Calculations on the B2 AgZn(110) surface with RPBE (remark: relaxed again to a volume 9% larger than its try's) yield a RPBE adsorption energy of H of 0.35 eV, an energy of adsorption of OH (GGA-RPBE) of 0.28 eV and a RPBE adsorption energy difference ΔE_H − ΔE_OH of 0.07 eV.

Calculations on the LaAg(110) surface (Pm-3m) with LDA yield an E_surf of 0.88 J m⁻².

With r²SCAN+rVV10, contact part, we obtain for FeSb3C8N8H20F24 (P1) (element: Fe) a contact contribution to the magnetic hyperfine field at the Fe site of 13.7 T.

Calculations on Mn(BF4)F (Pnma) with r²SCAN+U yield a mean atomic volume of 13.1 A^3/atom.

With r²SCAN+rVV10, we obtain for TiSiO4 (F-43m) a crystallographic density D_x of 1.90 g/cm^3, a signed distance to the hull of all other phases (positive above) of 134 meV atom⁻¹ and a cohesive energy of 6.60 eV/atom.

Calculations on Sb2SiSe4 (R3m) with HSE06 yield a calculated band gap E_g of 0.14 eV.

Calculations on Tm4Ru3Zn (Im-3m) with r2SCAN yield an E_form of -0.47 eV/atom.

With r2SCAN, we obtain for S in an interstitial position in rock-salt InAs (remark: with one As atom pushed out of its site) a relaxation volume of one S interstitial of 36.9 Å³.

Calculations on ScSn2 (I41/amd) with r2SCAN yield a mean atomic volume of 23.5 A^3/atom.

Calculations on Ti2NbO6 (Cmmm) with r2SCAN yield a crystallographic density D_x of 4.80 g/cm^3, a signed distance to the hull of all other phases (positive above) of 12 meV atom⁻¹, a cohesive energy of 6.79 eV/atom and a DOS(E_F) of 0.27 per eV per atom.

Calculations on La4Pt3 (R-3c) with r2SCAN yield an E_form of -1.13 eV/atom.

Calculations on FeCuAl (P4/nmm) (compare: mixture) with RPBE against the same mixture relaxed again yield an energy above the competing-phase mixture (RPBE) of 15 meV atom⁻¹.

Calculations on GdHg5 (P-62m) with r2SCAN yield a mean energy for a set of vacant lattice sites of 0.24 eV.

Calculations on L21 Ru2NbAl with r2SCAN yield a shear modulus G of 135 GPa and a Young's modulus (Y) of 342 GPa.

With r²SCAN+rVV10, we obtain for RhAs3 (Im-3) a net magnetic moment μ of 0.00 Bohr magnetons per atom.

Calculations on the Hf2AlN MAX phase(20-21) surface with PBEsol yield an E_surf of 1.98 J m⁻².

Calculations on BaLu2Te4 (Pnma) with G0W0@r²SCAN, before the exciton yield a calculated G₀W₀ quasiparticle gap (excitonic effects neglected) of 1.80 eV.

With HSE06, we obtain for KBaAsO4 (Pnma) a calculated band gap E_g of 6.03 eV.

Calculations on Hf3SnO8 (P2) with r2SCAN yield an ε_s of 18.6. Experiment gives Hf3SnO8 (alloy, Pbcn) a static permittivity of 13 (dielectric measurement).

Calculations on DyCr6Ge6 (Amm2) with r2SCAN yield an E_form of -0.20 eV/atom.

With LDA, we obtain for the La5Pb3(11-22) surface (P63/mcm) an E_surf of 0.87 J m⁻².

With TASK, we obtain for GaAlAsP (R3m) a calculated band gap E_g of 2.21 eV.

Calculations on the LaGaSe2(110) surface (Pmc21) with r²SCAN+rVV10 (remark: about 0.6 eV more on a face of like energy) yield a VBM depth below vacuum (semi-local functional) of 3.47 eV and an EA (semi-local DFT) of 2.90 eV.

With r2SCAN, we obtain for YCo2GeC (Cmcm) a mean atomic volume of 13.5 A^3/atom.